Relaxed structures from a DFT study of Pd on Al's site in AlSb (F-43m)

They can include metastable forms and reference structures, such as a clean host or a free molecule. Learned potentials proposed many of the starting structures, and made any amorphous part.

A periodic cell (Al26PdSb27, charge -1), relaxed in r2SCAN+rVV10:
54
Lattice="9.2372 0 -9.2372 0 9.2372 -9.2372 9.2372 9.2372 0" pbc="T T T"
Al 12.27 12.32 -18.402
Sb 10.719 10.729 -16.958
Sb 17.084 16.852 -17.032
Sb 13.851 13.884 -16.93
Al 6.269 9.24 -15.489
Al 12.283 9.303 -15.413
Al 9.305 12.335 -15.418
Al 15.374 12.333 -15.383
Sb 10.8 7.697 -13.857
Sb 7.732 10.785 -13.883
Sb 13.847 10.772 -13.862
Sb 10.794 13.886 -13.861
Sb 16.907 13.892 -13.854
Sb 13.853 17.012 -13.857
Al 6.142 6.206 -12.321
Al 12.328 6.16 -12.301
Al 9.251 9.236 -12.327
Al 15.421 9.309 -12.307
Al 6.136 12.26 -12.326
Al 12.331 12.334 -12.331
Al 18.41 12.348 -12.3
Sb 10.775 4.616 -10.772
Sb 7.702 7.721 -10.769
Sb 13.892 7.707 -10.789
Sb 16.981 10.744 -10.77
Sb 10.794 10.782 -10.785
Sb 7.676 13.8 -10.796
Sb 13.856 13.888 -10.786
Sb 4.574 10.778 -10.738
Sb 10.633 16.854 -10.672
Al 15.437 12.329 -9.306
Al 6.183 15.383 -9.251
Al 9.238 6.161 -9.235
Al 6.138 9.235 -9.222
Al 12.341 9.235 -9.249
Pd 18.461 9.248 -9.248
Al 9.24 12.303 -9.234
Al 12.294 15.383 -9.212
Sb 7.702 4.615 -7.699
Sb 4.593 7.704 -7.681
Sb 10.775 7.722 -7.703
Sb 7.683 10.783 -7.685
Sb 13.906 10.778 -7.732
Sb 10.805 13.795 -7.668
Al 6.156 6.159 -6.163
Al 12.329 6.198 -6.153
Al 0.036 6.128 -6.144
Al 9.226 9.237 -6.143
Al 12.349 12.259 -6.137
Sb 4.624 4.602 -4.613
Sb 7.679 7.7 -4.608
Sb 10.743 10.786 -4.587
Al 9.207 6.129 -3.086
Al 12.207 9.241 -2.98

A periodic cell (Al26PdSb27, charge -1, atomic moments summing to 1.1 μB), relaxed in r2SCAN+rVV10:
54
Lattice="9.2372 0 -9.2372 0 9.2372 -9.2372 9.2372 9.2372 0" pbc="T T T"
Al 12.3 12.267 -18.416
Sb 16.981 17.015 -16.988
Sb 10.81 10.68 -16.893
Sb 13.861 13.865 -16.945
Al 9.218 6.209 -15.415
Al 12.35 9.242 -15.36
Al 9.294 12.269 -15.405
Al 15.395 12.33 -15.394
Al 12.317 15.385 -15.396
Sb 13.855 10.799 -13.856
Sb 10.768 13.866 -13.85
Sb 16.947 13.866 -13.86
Sb 13.859 16.928 -13.853
Sb 10.789 7.691 -13.841
Sb 7.704 10.787 -13.845
Al 6.165 6.15 -12.31
Al 12.293 6.125 -12.292
Al 9.243 9.234 -12.312
Al 6.169 12.329 -12.302
Al 12.317 12.331 -12.316
Al 18.427 12.267 -12.302
Sb 10.766 4.555 -10.763
Sb 7.709 7.689 -10.764
Sb 13.84 7.688 -10.786
Sb 16.894 10.668 -10.821
Sb 4.623 10.786 -10.769
Sb 10.775 10.789 -10.771
Sb 7.7 13.89 -10.775
Sb 13.853 13.866 -10.764
Sb 10.72 17.014 -10.736
Al 3.056 6.21 -9.255
Al 15.414 12.266 -9.282
Pd 9.237 0.118 -9.239
Al 9.238 6.119 -9.236
Al 15.415 6.203 -9.217
Al 6.16 9.234 -9.232
Al 12.315 9.232 -9.238
Al 9.237 12.341 -9.238
Sb 7.712 4.557 -7.706
Sb 4.633 7.69 -7.685
Sb 10.769 7.684 -7.704
Sb 7.702 10.79 -7.701
Sb 13.848 10.787 -7.699
Sb 10.773 13.89 -7.699
Al 6.17 0.014 -6.165
Al 3.072 3.1 -6.166
Al 6.178 6.123 -6.18
Al 9.233 9.232 -6.161
Sb 4.621 4.622 -4.611
Sb 7.686 7.687 -4.635
Sb 10.773 10.788 -4.63
Al 3.069 0.014 -3.071
Al 9.258 6.201 -3.064
Al 6.117 9.231 -3.12

A periodic cell (Al26PdSb27, charge +1), relaxed in r2SCAN+rVV10:
54
Lattice="9.2372 0 -9.2372 0 9.2372 -9.2372 9.2372 9.2372 0" pbc="T T T"
Sb 16.987 17.07 -16.99
Sb 13.866 13.881 -16.936
Sb 10.869 10.582 -16.831
Al 9.262 6.244 -15.404
Al 9.292 12.254 -15.383
Sb 13.853 10.851 -13.858
Sb 16.938 13.88 -13.868
Sb 10.808 7.678 -13.794
Sb 7.72 10.784 -13.809
Sb 10.78 13.885 -13.839
Sb 13.862 16.939 -13.847
Al 6.169 6.172 -12.303
Al 9.251 9.226 -12.285
Al 12.3 12.345 -12.294
Al 6.181 12.351 -12.293
Sb 16.827 10.565 -10.895
Sb 7.72 7.677 -10.754
Sb 13.79 7.671 -10.804
Sb 4.663 10.782 -10.755
Sb 10.768 10.797 -10.765
Sb 7.707 13.91 -10.768
Sb 13.849 13.879 -10.768
Sb 10.747 4.505 -10.746
Sb 10.716 17.069 -10.727
Al 15.406 6.24 -9.258
Al 15.399 12.245 -9.267
Pd 9.23 0.211 -9.244
Al 9.239 6.101 -9.235
Al 3.065 6.245 -9.207
Al 6.189 9.225 -9.223
Al 12.285 9.224 -9.25
Al 3.082 12.249 -9.19
Al 9.236 12.353 -9.238
Sb 7.733 4.505 -7.721
Sb 4.683 7.676 -7.667
Sb 10.759 7.675 -7.714
Sb 7.707 10.798 -7.707
Sb 13.81 10.777 -7.715
Sb 10.766 13.906 -7.706
Al 6.19 6.058 -6.191
Al 12.315 6.176 -6.16
Al 9.223 9.224 -6.189
Al 6.176 12.344 -6.177
Al 12.295 12.352 -6.179
Al 6.151 0.101 -6.143
Al 3.187 9.175 -6.051
Sb 7.668 7.673 -4.683
Sb 10.759 10.779 -4.665
Sb 4.618 4.59 -4.617
Al 6.034 9.159 -3.201
Al 3.09 0.102 -3.086
Al 9.218 6.239 -3.073
Al 9.199 12.25 -3.085
Al 3.044 6.059 -3.048

A periodic cell (Al26PdSb27, charge -3), relaxed in r2SCAN+rVV10:
54
Lattice="9.2372 0 -9.2372 0 9.2372 -9.2372 9.2372 9.2372 0" pbc="T T T"
Al 12.263 12.253 -18.419
Al 15.42 15.424 -18.394
Sb 10.684 10.693 -17.027
Sb 13.833 13.827 -16.967
Sb 16.962 16.995 -16.982
Al 12.253 9.309 -15.458
Al 9.291 12.251 -15.449
Al 15.359 12.309 -15.381
Al 12.308 15.343 -15.401
Al 18.378 15.427 -15.438
Al 15.399 18.395 -15.416
Sb 10.761 7.695 -13.899
Sb 13.845 10.726 -13.866
Sb 7.672 10.775 -13.88
Sb 10.741 13.827 -13.878
Sb 16.941 13.833 -13.857
Sb 13.846 16.897 -13.864
Al 12.328 12.309 -12.354
Al 12.298 6.184 -12.309
Al 9.227 9.231 -12.346
Al 15.437 9.309 -12.271
Al 6.167 12.327 -12.306
Al 18.402 12.266 -12.286
Al 9.316 15.425 -12.289
Al 15.386 15.353 -12.326
Al 12.296 18.396 -12.311
Sb 10.777 4.589 -10.79
Sb 7.688 7.686 -10.786
Sb 13.88 7.698 -10.771
Sb 4.594 10.775 -10.799
Sb 10.77 10.776 -10.789
Sb 13.853 13.834 -10.772
Sb 7.698 13.898 -10.775
Sb 16.996 10.712 -10.715
Sb 10.729 16.996 -10.749
Al 15.423 12.267 -9.31
Al 12.274 15.428 -9.332
Al 9.228 6.121 -9.244
Al 6.13 9.231 -9.246
Al 12.329 9.236 -9.238
Al 9.232 12.337 -9.241
Sb 7.682 4.588 -7.697
Sb 4.577 7.695 -7.712
Sb 10.771 7.682 -7.703
Sb 7.686 10.777 -7.701
Sb 13.867 10.782 -7.687
Sb 10.766 13.902 -7.709
Al 6.166 6.185 -6.174
Al 12.298 12.332 -6.175
Al 9.236 9.234 -6.144
Sb 4.615 4.639 -4.622
Sb 7.702 7.7 -4.59
Sb 10.785 10.781 -4.606
Pd 9.218 9.202 -0.018

A periodic cell (Al26PdSb27, atomic moments summing to 0.5 μB), relaxed in r2SCAN+rVV10:
54
Lattice="9.2372 0 -9.2372 0 9.2372 -9.2372 9.2372 9.2372 0" pbc="T T T"
Al 12.298 12.289 -18.416
Sb 17.021 16.957 -17.01
Sb 10.801 10.674 -16.888
Sb 13.86 13.88 -16.932
Al 9.264 6.185 -15.394
Al 12.353 9.248 -15.35
Al 9.296 12.298 -15.398
Al 15.395 12.337 -15.397
Sb 13.856 10.81 -13.855
Sb 16.928 13.879 -13.857
Sb 13.857 16.961 -13.855
Sb 10.798 7.695 -13.83
Sb 7.725 10.785 -13.847
Sb 10.788 13.881 -13.849
Al 6.162 6.183 -12.309
Al 9.25 9.235 -12.305
Al 6.152 12.303 -12.314
Al 12.319 12.337 -12.312
Al 18.434 12.298 -12.304
Sb 10.765 4.569 -10.758
Sb 7.71 7.703 -10.761
Sb 13.841 7.689 -10.794
Sb 16.905 10.659 -10.826
Sb 4.613 10.778 -10.75
Sb 10.781 10.793 -10.774
Sb 7.688 13.849 -10.788
Sb 13.857 13.879 -10.774
Sb 10.677 16.953 -10.717
Al 15.421 12.289 -9.275
Pd 9.24 0.1 -9.239
Al 9.238 6.137 -9.236
Al 3.059 6.192 -9.213
Al 6.16 9.233 -9.224
Al 12.314 9.232 -9.249
Al 9.237 12.329 -9.237
Sb 7.718 4.569 -7.706
Sb 4.63 7.694 -7.677
Sb 10.766 7.702 -7.711
Sb 7.694 10.792 -7.698
Sb 13.859 10.776 -7.721
Sb 10.785 13.85 -7.685
Al 6.206 0.048 -6.192
Al 6.167 6.117 -6.178
Al 12.317 6.182 -6.162
Al 9.224 9.233 -6.168
Al 12.322 12.305 -6.158
Sb 4.618 4.599 -4.617
Sb 7.675 7.689 -4.646
Sb 10.752 10.781 -4.625
Al 3.066 6.118 -3.061
Al 9.211 6.174 -3.086
Al 6.113 9.233 -3.129
Al 3.034 0.047 -3.042
Al 6.173 6.185 -0.019

A periodic cell (Al26PdSb27, atomic moments summing to 1.6 μB), relaxed in r2SCAN+rVV10:
54
Lattice="9.2372 0 -9.2372 0 9.2372 -9.2372 9.2372 9.2372 0" pbc="T T T"
Sb 10.715 10.733 -16.994
Sb 13.839 13.837 -16.933
Sb 16.928 16.939 -16.922
Al 9.238 6.161 -15.383
Al 12.294 9.256 -15.417
Al 15.389 12.31 -15.389
Sb 10.776 7.711 -13.857
Sb 13.853 10.765 -13.858
Sb 10.775 13.836 -13.873
Sb 13.854 16.908 -13.856
Sb 7.693 10.781 -13.841
Sb 16.932 13.839 -13.842
Al 6.171 6.153 -12.303
Al 12.324 6.18 -12.318
Al 9.239 9.239 -12.308
Al 15.415 9.259 -12.297
Al 12.321 12.31 -12.324
Sb 10.785 4.632 -10.783
Sb 7.702 7.702 -10.764
Sb 13.864 7.71 -10.772
Sb 4.631 10.786 -10.782
Sb 10.778 10.786 -10.774
Sb 13.87 13.838 -10.779
Sb 7.704 13.871 -10.771
Sb 10.786 16.94 -10.784
Sb 16.986 10.747 -10.726
Al 6.175 3.067 -9.217
Al 3.088 6.161 -9.236
Al 9.238 6.152 -9.236
Al 15.389 6.16 -9.233
Al 6.159 9.242 -9.232
Al 12.317 9.241 -9.237
Al 9.239 12.324 -9.236
Pd 9.229 18.4 -9.243
Sb 7.691 4.632 -7.688
Sb 4.615 7.709 -7.698
Sb 10.77 7.705 -7.706
Sb 7.7 10.787 -7.698
Sb 13.845 10.785 -7.688
Sb 10.772 13.872 -7.7
Al 3.079 3.104 -6.158
Al 9.221 3.059 -6.177
Al 12.302 6.151 -6.171
Al 9.236 9.241 -6.16
Al 6.149 0.018 -6.146
Al 6.156 6.18 -6.15
Sb 4.621 4.637 -4.616
Sb 7.703 7.71 -4.61
Sb 10.785 10.784 -4.631
Al 3.09 0.019 -3.087
Al 0.019 3.067 -3.063
Al 6.164 3.102 -3.075
Al 9.244 6.159 -3.086
Al 3.058 3.061 -0.014

A periodic cell (Al63PdSb64, charge -1), relaxed in r2SCAN+rVV10:
128
Lattice="-12.3163 0 12.3163 0 12.3163 12.3163 -12.3163 12.3163 0" pbc="T T T"
Al -15.255 12.313 2.965
Al -12.279 9.195 3.103
Al -6.181 9.242 3.073
Sb -4.607 4.606 4.613
Sb -7.696 7.681 4.623
Sb -10.752 10.775 4.614
Sb -13.816 13.866 4.59
Al -15.389 9.256 6.15
Al -12.301 12.312 6.14
Al -15.388 15.365 6.139
Al -6.156 6.138 6.159
Al -12.311 6.165 6.16
Al -0.005 6.164 6.159
Al -9.228 9.238 6.162
Al -3.087 9.239 6.156
Al -18.473 12.314 6.16
Sb -7.705 4.606 7.706
Sb -10.767 7.698 7.705
Sb -4.617 7.681 7.695
Sb -13.847 10.788 7.695
Sb -7.679 10.774 7.698
Sb -16.944 13.852 7.707
Sb -10.765 13.856 7.688
Sb -13.855 16.911 7.681
Al -15.406 6.19 9.23
Al -12.311 9.244 9.236
Al -6.133 9.243 9.244
Al -0.035 9.193 9.214
Al -18.499 9.257 9.248
Al -15.398 12.31 9.24
Al -9.221 12.32 9.23
Al -12.312 15.383 9.232
Al -15.413 18.426 9.223
Al -9.241 6.149 9.255
Al -18.514 15.363 9.258
Sb -10.786 4.61 10.784
Sb -13.855 7.716 10.78
Sb -7.686 7.701 10.775
Sb -16.947 10.787 10.787
Sb -10.766 10.785 10.775
Sb -4.575 10.784 10.763
Sb -20.073 13.854 10.82
Sb -13.858 13.851 10.781
Sb -7.677 13.856 10.772
Sb -16.958 16.909 10.78
Sb -10.77 16.923 10.774
Sb -13.872 19.954 10.752
Pd -12.32 0.029 12.315
Al -18.477 6.165 12.311
Al -12.315 6.163 12.316
Al -15.403 9.243 12.321
Al -9.225 9.243 12.315
Al -18.507 12.31 12.33
Al -12.311 12.315 12.321
Al -6.122 12.311 12.303
Al -15.405 15.385 12.324
Al -9.223 15.388 12.312
Al -18.468 18.479 12.323
Al -12.314 18.458 12.318
Al -15.343 21.551 12.296
Al -9.287 21.553 12.333
Al -21.613 15.39 12.391
Sb -13.844 4.611 13.848
Sb -7.682 10.789 13.848
Sb -4.557 13.855 13.814
Sb -16.916 20.029 13.847
Sb -13.674 23.014 13.764
Sb -16.942 7.701 13.862
Sb -10.776 7.717 13.854
Sb -20.055 10.784 13.87
Sb -13.862 10.787 13.862
Sb -23.157 13.826 13.871
Sb -16.954 13.855 13.863
Sb -10.768 13.857 13.859
Sb -13.859 16.923 13.861
Sb -7.671 16.912 13.856
Sb -20.02 16.957 13.861
Sb -10.757 19.958 13.882
Al -15.387 6.148 15.38
Al -9.226 6.19 15.405
Al -12.319 9.244 15.4
Al -6.132 9.257 15.386
Al -15.41 12.32 15.406
Al -9.229 12.312 15.397
Al -21.579 12.381 15.393
Al -24.569 15.43 15.394
Al -18.487 15.409 15.404
Al -12.319 15.385 15.405
Al -6.115 15.364 15.376
Al -9.217 18.428 15.411
Al -15.39 18.482 15.395
Sb -13.864 7.699 16.931
Sb -16.954 10.775 16.936
Sb -10.783 10.789 16.94
Sb -20.006 13.864 16.949
Sb -13.865 13.856 16.947
Sb -7.684 13.854 16.931
Sb -16.939 16.953 16.932
Sb -19.998 20.056 16.938
Sb -16.877 23.128 16.886
Sb -10.776 16.914 16.954
Sb -23.077 16.978 16.953
Sb -13.857 20.01 16.951
Al -9.241 9.256 18.484
Al -18.476 12.336 18.475
Al -12.329 12.312 18.495
Al -21.543 15.413 18.472
Al -15.404 15.412 18.479
Al -9.242 15.367 18.495
Al -18.474 18.496 18.475
Sb -13.879 10.774 20.018
Sb -16.944 13.863 20.001
Sb -10.813 13.866 20.044
Sb -20.008 16.953 20.018
Sb -13.871 16.978 19.997
Sb -23.089 20.009 19.999
Sb -16.949 20.055 20.012
Sb -20.07 23.128 20.066
Al -18.46 15.41 21.547
Al -15.369 12.381 21.555
Al -12.378 15.429 21.555
Al -21.555 18.482 21.557
Al -9.376 12.313 21.67
Sb -13.793 13.828 23.076
Sb -16.928 16.957 23.09
Sb -20.03 20.029 23.104
Sb -23.276 23.014 23.185
Al -15.334 15.39 24.557

A periodic cell (Al63PdSb64, charge +1), relaxed in r2SCAN+rVV10:
128
Lattice="-12.3163 0 12.3163 0 12.3163 12.3163 -12.3163 12.3163 0" pbc="T T T"
Al -3.07 0.069 3.073
Al -3.055 6.086 3.054
Al -9.246 6.173 3.073
Al -6.128 9.188 3.085
Al -12.293 9.315 3.06
Al -12.278 15.325 3.075
Al -9.118 12.268 3.202
Sb -4.616 4.594 4.615
Sb -7.692 7.676 4.626
Sb -10.748 10.761 4.67
Sb -13.838 13.853 4.652
Al -3.088 9.188 6.124
Al -6.159 0.038 6.16
Al -6.16 6.13 6.158
Al -9.233 9.188 6.191
Al -15.388 9.253 6.165
Al -12.3 12.307 6.187
Al -6.162 12.28 6.157
Al -15.388 15.405 6.176
Al -9.23 15.402 6.183
Al -12.314 18.479 6.168
Sb -7.704 4.594 7.702
Sb -10.782 7.655 7.726
Sb -4.628 7.676 7.69
Sb -13.846 10.769 7.717
Sb -7.709 10.758 7.706
Sb -16.921 13.854 7.714
Sb -10.771 13.861 7.716
Sb -13.85 16.945 7.712
Al -3.201 12.273 9.116
Al -9.249 0.068 9.245
Al -3.074 6.173 9.244
Al -12.316 9.212 9.25
Al -6.193 9.188 9.23
Al -18.473 9.255 9.248
Al -9.244 12.303 9.246
Al -18.461 15.404 9.247
Al -12.312 15.404 9.25
Al -6.177 15.4 9.233
Al -9.266 6.087 9.262
Al -15.383 12.311 9.253
Sb -4.67 10.762 10.745
Sb -10.806 4.521 10.799
Sb -13.85 7.664 10.784
Sb -7.729 7.655 10.778
Sb -16.919 10.768 10.79
Sb -10.783 10.76 10.783
Sb -19.987 13.852 10.797
Sb -13.849 13.862 10.786
Sb -7.714 13.861 10.772
Sb -16.925 16.945 10.785
Sb -10.78 16.958 10.781
Sb -13.855 20.047 10.777
Pd -12.319 0.213 12.319
Al -12.317 6.109 12.318
Al -15.385 9.211 12.319
Al -9.249 9.213 12.317
Al -21.582 9.319 12.344
Al -3.054 9.32 12.287
Al -18.45 12.306 12.334
Al -12.318 12.308 12.318
Al -6.186 12.306 12.302
Al -3.064 15.318 12.277
Al -15.386 15.405 12.323
Al -9.248 15.403 12.312
Al -18.469 18.479 12.319
Al -12.317 18.506 12.317
Al -6.166 18.477 12.312
Al -21.571 15.32 12.353
Sb -13.831 4.522 13.833
Sb -7.716 10.768 13.847
Sb -10.786 13.862 13.85
Sb -4.647 13.851 13.836
Sb -7.711 16.945 13.849
Sb -16.916 20.06 13.848
Sb -13.782 23.222 13.79
Sb -16.908 7.654 13.854
Sb -10.784 7.665 13.851
Sb -19.967 10.761 13.886
Sb -13.852 10.759 13.853
Sb -16.919 13.861 13.863
Sb -20.018 16.916 13.868
Sb -13.854 16.959 13.854
Sb -10.78 20.047 13.857
Sb -23.002 13.664 13.96
Al -12.318 9.212 15.386
Al -6.16 9.257 15.39
Al -15.39 12.303 15.39
Al -9.253 12.311 15.383
Al -18.454 15.4 15.402
Al -12.323 15.405 15.387
Al -6.175 15.403 15.386
Al -21.547 18.472 15.403
Al -15.385 18.51 15.386
Sb -13.855 7.654 16.908
Sb -16.929 10.757 16.925
Sb -10.788 10.768 16.92
Sb -13.863 13.861 16.919
Sb -7.713 13.853 16.92
Sb -23.081 16.921 16.939
Sb -10.786 16.946 16.924
Sb -16.927 16.969 16.928
Sb -20.011 20.028 16.938
Sb -13.848 20.057 16.917
Sb -16.92 23.103 16.926
Sb -19.96 13.883 16.991
Al -12.334 12.306 18.448
Al -9.244 9.255 18.472
Al -15.403 15.4 18.455
Al -9.248 15.404 18.458
Al -18.474 18.492 18.478
Al -12.325 18.478 18.468
Sb -13.89 10.761 19.963
Sb -16.994 13.881 19.956
Sb -10.797 13.853 19.984
Sb -13.869 16.919 20.014
Sb -20.022 16.97 20.027
Sb -16.936 20.028 20.017
Sb -23.102 20.058 20.035
Sb -20.026 23.102 20.029
Al -15.402 18.468 21.55
Al -12.346 9.318 21.574
Al -12.361 15.323 21.56
Al -21.564 18.511 21.568
Sb -13.949 13.667 22.992
Sb -16.932 16.915 23.085
Sb -20.035 20.059 23.106
Sb -23.17 23.224 23.164

A periodic cell (Al63PdSb64, charge -2, atomic moments summing to 0.6 μB), relaxed in r2SCAN+rVV10:
128
Lattice="-12.3163 0 12.3163 0 12.3163 12.3163 -12.3163 12.3163 0" pbc="T T T"
Al -6.128 3.062 3.067
Al -9.232 6.151 3.081
Sb -4.607 4.619 4.618
Sb -7.692 7.701 4.623
Sb -10.773 10.777 4.591
Sb -13.838 13.856 4.581
Al -9.244 9.253 6.149
Al -12.31 12.314 6.129
Al -15.381 15.371 6.138
Al -9.244 3.062 6.183
Al -12.32 6.162 6.161
Al -6.152 6.157 6.163
Sb -7.697 4.62 7.708
Sb -10.769 7.701 7.698
Sb -4.61 7.699 7.704
Sb -13.851 10.785 7.69
Sb -7.686 10.776 7.695
Sb -16.94 13.859 7.699
Sb -10.773 13.854 7.686
Sb -13.856 16.922 7.688
Al -12.317 9.237 9.235
Al -15.396 12.314 9.237
Al -9.227 12.321 9.23
Al -12.305 15.396 9.234
Al -15.393 18.458 9.24
Al -9.249 6.15 9.255
Al -6.139 9.252 9.251
Al -18.5 15.372 9.255
Sb -10.779 4.597 10.78
Sb -13.851 7.697 10.781
Sb -7.69 7.7 10.776
Sb -16.943 10.784 10.783
Sb -10.769 10.78 10.775
Sb -4.585 10.782 10.777
Sb -20.058 13.855 10.796
Sb -13.853 13.861 10.78
Sb -7.684 13.856 10.776
Sb -16.947 16.923 10.777
Sb -10.769 16.941 10.779
Sb -13.865 20.004 10.766
Pd -12.322 0.038 12.312
Al -12.316 6.135 12.316
Al -18.471 6.164 12.31
Al -15.397 9.238 12.316
Al -9.23 9.236 12.321
Al -18.506 12.314 12.322
Al -12.311 12.317 12.321
Al -6.126 12.317 12.314
Al -15.399 15.396 12.327
Al -9.225 15.397 12.315
Al -18.473 18.474 12.325
Al -12.313 18.489 12.318
Al -15.366 21.559 12.343
Al -21.59 15.38 12.385
Sb -23.132 13.822 13.83
Sb -4.575 13.858 13.839
Sb -16.934 20.008 13.85
Sb -13.755 23.08 13.764
Sb -13.851 4.596 13.853
Sb -16.935 7.701 13.863
Sb -10.781 7.696 13.85
Sb -20.046 10.78 13.86
Sb -13.856 10.781 13.864
Sb -7.685 10.783 13.854
Sb -16.948 13.854 13.859
Sb -10.768 13.86 13.862
Sb -13.852 16.941 13.861
Sb -7.68 16.931 13.86
Sb -20.013 16.952 13.854
Sb -10.766 20.01 13.868
Al -15.312 24.59 15.315
Al -15.377 6.15 15.382
Al -12.311 9.236 15.402
Al -18.486 9.254 15.386
Al -15.402 12.321 15.405
Al -9.229 12.313 15.402
Al -21.586 12.377 15.368
Al -24.566 15.385 15.368
Al -18.492 15.398 15.401
Al -12.316 15.397 15.406
Al -21.547 18.482 15.402
Al -15.399 18.479 15.405
Al -18.457 21.555 15.394
Al -12.343 21.556 15.376
Sb -13.857 7.7 16.941
Sb -16.94 10.777 16.944
Sb -10.778 10.784 16.946
Sb -20.012 13.846 16.94
Sb -13.856 13.857 16.948
Sb -7.689 13.863 16.938
Sb -16.942 16.934 16.934
Sb -10.769 16.931 16.949
Sb -23.092 16.953 16.941
Sb -20.01 20.033 16.937
Sb -13.85 20.01 16.945
Sb -16.91 23.114 16.912
Al -15.383 9.252 18.489
Al -18.474 12.338 18.475
Al -12.319 12.317 18.504
Al -21.544 15.402 18.462
Al -15.402 15.404 18.486
Al -24.626 18.473 18.476
Al -18.474 18.482 18.474
Al -21.553 21.556 18.488
Al -15.394 21.557 18.465
Al -18.473 24.624 18.475
Sb -13.856 10.78 20.043
Sb -16.938 13.85 20.008
Sb -20.006 16.935 20.014
Sb -13.854 16.955 20.008
Sb -23.094 20.005 20.008
Sb -16.939 20.032 20.012
Sb -20.037 23.114 20.037
Sb -10.79 13.86 20.05
Al -18.456 15.401 21.549
Al -15.401 18.481 21.547
Al -15.366 12.378 21.578
Al -12.381 15.387 21.579
Al -21.541 18.481 21.551
Al -24.606 21.552 21.573
Al -18.485 21.559 21.555
Al -21.637 24.591 21.633
Sb -13.822 13.825 23.113
Sb -16.936 16.953 23.097
Sb -20.009 20.018 23.103
Sb -23.196 23.082 23.182
Al -15.359 15.381 24.564
Al -21.584 21.565 24.606

A periodic cell (Al63PdSb64, atomic moments summing to 0.6 μB), relaxed in r2SCAN+rVV10:
128
Lattice="-12.3163 0 12.3163 0 12.3163 12.3163 -12.3163 12.3163 0" pbc="T T T"
Al -9.264 9.271 0.021
Al -3.012 0.03 3.023
Al -3.062 6.121 3.059
Al -6.155 9.219 3.077
Al -12.291 9.257 3.079
Sb -4.612 4.603 4.614
Sb -7.696 7.686 4.624
Sb -10.753 10.775 4.634
Sb -13.825 13.86 4.615
Al -3.086 9.217 6.139
Al -6.157 0.017 6.16
Al -6.16 6.139 6.157
Al -12.32 6.166 6.158
Al -9.236 9.219 6.171
Al -15.38 9.257 6.166
Al -12.3 12.314 6.164
Al -6.159 12.303 6.158
Al -15.387 15.386 6.156
Sb -7.707 4.603 7.701
Sb -10.774 7.681 7.713
Sb -4.624 7.685 7.691
Sb -13.839 10.786 7.717
Sb -7.697 10.764 7.701
Sb -16.931 13.855 7.715
Sb -10.766 13.863 7.703
Sb -13.847 16.928 7.694
Al -3.087 6.142 9.229
Al -15.403 6.172 9.232
Al -12.313 9.224 9.247
Al -6.167 9.218 9.237
Al -0.032 9.258 9.238
Al -9.234 12.31 9.238
Al -12.309 15.397 9.244
Al -9.244 18.492 9.246
Al -9.305 0.031 9.293
Al -9.257 6.121 9.256
Al -18.475 9.258 9.255
Al -15.387 12.316 9.255
Al -18.49 15.387 9.252
Sb -4.625 10.777 10.75
Sb -10.795 4.564 10.791
Sb -13.85 7.685 10.784
Sb -7.711 7.678 10.773
Sb -16.928 10.785 10.801
Sb -10.774 10.771 10.779
Sb -20.032 13.855 10.808
Sb -13.849 13.864 10.79
Sb -7.698 13.864 10.766
Sb -16.942 16.928 10.783
Sb -10.779 16.948 10.783
Sb -13.869 20.003 10.762
Pd -12.316 0.116 12.315
Al -12.316 6.132 12.317
Al -18.474 6.164 12.311
Al -6.157 6.164 12.319
Al -15.391 9.223 12.32
Al -9.242 9.223 12.315
Al -3.054 9.272 12.289
Al -18.479 12.315 12.337
Al -12.316 12.309 12.318
Al -6.154 12.316 12.296
Al -15.396 15.398 12.325
Al -9.236 15.399 12.309
Al -12.316 18.493 12.318
Al -21.585 15.363 12.375
Sb -13.837 4.565 13.842
Sb -7.703 10.784 13.832
Sb -10.784 13.867 13.845
Sb -4.603 13.855 13.828
Sb -7.691 16.932 13.85
Sb -13.741 23.111 13.771
Sb -16.925 7.679 13.859
Sb -10.78 7.681 13.851
Sb -20.013 10.777 13.879
Sb -13.858 10.769 13.856
Sb -23.064 13.744 13.914
Sb -16.935 13.863 13.867
Sb -20.013 16.941 13.872
Sb -13.853 16.948 13.852
Sb -16.919 20.038 13.851
Sb -10.766 20.009 13.87
Al -12.318 9.223 15.386
Al -6.155 9.26 15.38
Al -15.399 12.31 15.396
Al -9.245 12.316 15.378
Al -24.574 15.377 15.387
Al -18.47 15.403 15.409
Al -12.324 15.399 15.392
Al -6.147 15.387 15.381
Al -21.543 18.49 15.408
Al -15.386 18.491 15.39
Al -9.232 18.461 15.401
Al -21.5 12.331 15.459
Sb -13.859 7.679 16.918
Sb -16.941 10.765 16.927
Sb -10.794 10.785 16.917
Sb -13.866 13.862 16.93
Sb -7.701 13.852 16.921
Sb -23.077 16.948 16.948
Sb -10.785 16.932 16.939
Sb -16.926 16.955 16.931
Sb -19.999 20.04 16.944
Sb -13.855 20.033 16.931
Sb -16.902 23.107 16.908
Sb -19.976 13.87 16.975
Al -12.315 6.167 18.477
Al -9.252 9.259 18.469
Al -12.334 12.313 18.47
Al -21.54 15.404 18.484
Al -15.403 15.4 18.473
Al -9.247 15.385 18.474
Al -18.471 18.482 18.478
Sb -13.885 10.772 19.992
Sb -16.972 13.867 19.976
Sb -10.807 13.861 20.017
Sb -13.872 16.95 20.006
Sb -20.014 16.955 20.027
Sb -23.094 20.035 20.021
Sb -16.944 20.038 20.011
Sb -20.044 23.107 20.043
Al -15.447 12.33 21.491
Al -18.469 15.403 21.549
Al -12.374 15.376 21.563
Sb -13.884 13.745 23.036
Sb -16.926 16.938 23.089
Sb -20.027 20.038 23.099
Sb -23.21 23.111 23.176
Al -15.36 15.358 24.58
